Calculated properties

We ran r²SCAN on 3R-BN and found that its calculated min. direct gap is 5.34 eV. Measurements on BN (hexagonal (layered), P63/mmc) find a smallest direct gap of 6.42 eV (film, 300 K, photocurrent excitation spectroscopy).

We ran HSE06 on GaInZnGeAs4 (space group Pc) and found that its calculated min. direct gap is 0.88 eV, its calculated density is 5.35 g cm⁻³ and its E_compound − E_competing phases is 15 meV/atom.

When InCs3Sb2 (space group Immm) is calculated with HSE06, the calculated min. direct gap is 1.44 eV and the calculated E_g^SOC is 1.25 eV.

We ran HSE06 on pyrite-type MgTe2 (space group Pa-3) and found that its calculated min. direct gap is 1.84 eV.

When TaHfMg3N5 (space group P-1) is calculated with HSEsol, the calculated min. direct gap is 2.28 eV, the calculated density is 7.98 g cm⁻³ and the E_compound − E_competing phases is 16 meV/atom.

We ran r2SCANh on SnZnS2 (space group P63mc) and found that its calculated min. direct gap is 1.99 eV, its calculated E_g^SOC is 1.49 eV, its calculated density is 4.44 g cm⁻³ and its E_compound − E_competing phases is 111 meV/atom.

We ran HSE06 on MgCsF3 (space group P63/mmc) and found that its calculated min. direct gap is 8.74 eV, its calculated density is 3.87 g cm⁻³ and its E_compound − E_competing phases is 14 meV/atom.

When HoRb5O4 (space group Pmmn) is calculated with HSE06 (remark: 4f levels left out), the calculated min. direct gap is 3.13 eV.